Calculated properties

1. monoclinic O$_8$SiZr$_3$ (space group C2/m): CHGNet 0.3.0 (machine-learned potential) volume 11.8 Å³ per atom
2. SnCdTe2 (space group P-6m2): rev-vdW-DF2 volume 38.7 Å³ per atom
3. orthorhombic Ge$_2$K$_2$NiO$_6$ (space group C222$_1$): PBE+U volume 16.2 Å³ per atom
4. rhombohedral CMoNbSi (space group R3m), ε$_{biax}$ = -3.6% in the (11$\bar{2}$0) plane: PET-MAD-S 1.6 (machine-learned potential) volume 13.1 Å³ per atom
5. In2B2P3As (space group Pmm2): PET-MAD-S 1.6 (machine-learned potential) volume 18.4 Å³ per atom
6. orthorhombic CoCu$_4$Ni$_2$ (space group Imm2), [010] axis strained uniaxially by +2.25%: MACE-MPA-0 (machine-learned potential) volume 11.6 Å³ per atom
7. tetragonal O$_4$Pb$_2$S$_2$SnZr (space group I4/m): DFT-LDA volume 16.3 Å³ per atom
8. trigonal Hg$_3$Mg$_2$S$_8$Zn$_3$ (space group P3m1): DFT (PBE) volume 23.4 Å³ per atom
9. rhombohedral AlGa$_3$N$_4$ (space group R$\bar{3}$m), ε$_{biax}$ = -0.75% in the (0001) plane: DFT (PBE) volume 9.3 Å³ per atom
10. In4AsP3 (space group P1), Cm order with 42% unlike pairs: PET-OMAD-S (machine-learned potential) volume 26.1 Å³ per atom
11. InNbO4 (space group Pban): DFT (PBEsol) volume 11.5 Å³ per atom [experiment: InNbO4 (P2/c): volume = 11.96 Å³/atom (diffraction)]
12. monoclinic Li$_2$S$_4$ScTa (space group P2/m), [010] axis strained uniaxially by -3%: DFT (PBE) volume 16.6 Å³ per atom